Within PET-OMat-S+D3(BJ) (machine-learned potential), LiCd2GaSe3S (No. 9) is found to have a formation energy of -0.74 eV/atom.
Ti3Mo2Al (No. 123) (under 4 GPa) was studied in optB88-vdW, where its DOS near E_F (about ±0.2 eV) equals 1.040 states/eV per atom.
MgHfPtZn (P42/mmc) was studied in PET-OMAD-S (machine-learned potential) (remark: without LO-TO splitting), where its highest Γ-point phonon frequency equals 283 cm-1.
Within HSEsol, BaPd2Sb2 (No. 139) (+2.4% uniaxial deformation along [100]) is found to have a DOS near E_F (about ±0.2 eV) of 0.361 states/eV per atom.
Co4Cu (I4/m) was studied in PBEsol+SOC, where its magnetic moment equals 1.30 μB/atom.
Cs2KInH4 (No. 8) was studied in WC, where its formation energy equals -0.29 eV/atom.
SrCaMgSi7 (No. 115) (constrained to the SrCaMgGa7 lattice) was studied in LDA (remark: doubtful), where its DOS near E_F (about ±0.4 eV) equals 0.401 states/eV per atom.
Within LDA, Au2Ag6Sb (No. 71) (remark: doubtful) is found to have a DOS near E_F (about ±0.2 eV) of 0.263 states/eV per atom.
Within r2SCAN, Lu3AlO6 (No. 36) (+3.6% isotropic strain within the (100) plane) is found to have a mean atomic volume of 13.0 Å³/atom.
PtAgSn6 (No. 148) was studied in r2SCAN, where its mean atomic volume equals 25.2 Å³/atom.
Within r2SCAN, pre-perovskite PbTiO3 (I4/m) (at 10 GPa) is found to have a theoretical band gap E_g of 2.27 eV.
Within RPA@r2SCAN, ScPtAgAl (No. 216) is found to have a formation energy of -0.76 eV/atom.
TiW3C2N2 (No. 156) was studied in PBEsol, where its DOS near E_F (about ±0.2 eV) equals 0.394 states/eV per atom, its spin polarization P close to the Fermi level equals -6.31 % and its max. atomic spin moment m_s equals 0.247 μB.
Be2Zn2STe3 (No. 25) (under 0.5 GPa) was studied in HSE06, where its a-axis lattice constant equals 3.999 Å, its b equals 4.028 Å, its lattice parameter c equals 11.41 Å, its density equals 5.093 g/cm³, its ⟨d_NN⟩ equals 2.421 Å and its d_min(Te–first shell) equals 2.434 Å.
TaCu2Al5 (No. 139) was studied in PBEsol, where its lowest q = 0 optical phonon frequency ν_opt (minus sign if imaginary) equals 106.7 cm-1.
Ba2Lu2O5 (No. 46) (-0.75% isotropic strain within the (100) plane) was studied in PBEsol+D3(BJ), where its theoretical lowest direct band-gap energy E_dir equals 2.120 eV.
YCrRh6 (P4/mmm) was studied in r2SCAN, where its formation energy equals -0.27 eV/atom.
Within r2SCAN, Mn3Fe2Co2 (Fmmm) is found to have an a-axis lattice constant of 2.982 Å, a b of 4.182 Å, a lattice parameter c of 28.72 Å, a density of 7.316 g/cm³, a ⟨d_NN⟩ of 2.461 Å and a d_min(Fe–first shell) of 2.410 Å.
Ta2NbW2Al4 (No. 12) was studied in PBEsol, where its DOS near E_F (about ±0.2 eV) equals 0.485 states/eV per atom.
Al3BN4 (No. 44) was studied in PET-OMat-S (machine-learned potential), where its mean atomic volume equals 9.6 Å³/atom.
Ta2CrFeRu2 (No. 12) (+1.5% uniaxial deformation along [100]) was studied in r2SCAN (remark: doubtful), where its a-axis lattice constant equals 8.551 Å, its b equals 5.159 Å, its lattice parameter c equals 4.843 Å, its density equals 12.71 g/cm³, its ⟨d_NN⟩ equals 2.592 Å and its d_min(Ta–first shell) equals 2.865 Å.
Li2WF6 (No. 162) (P-31m ordering, 33% unlike pairs) was studied in r2SCAN, where its formation energy equals -2.27 eV/atom.
In the lab, unstrained Au (Fm-3m) shows a volume of 16.88 Å³/atom (293 K, diffraction). Au (Fm-3m) (+1.2% uniaxial strain along [110]) was studied in EAM (force field), where its mean atomic volume equals 17.0 Å³/atom.
C12H12N2O2 (P-1) (at 3 GPa) was studied in HSE06+D3, where its mean atomic volume equals 7.9 Å³/atom.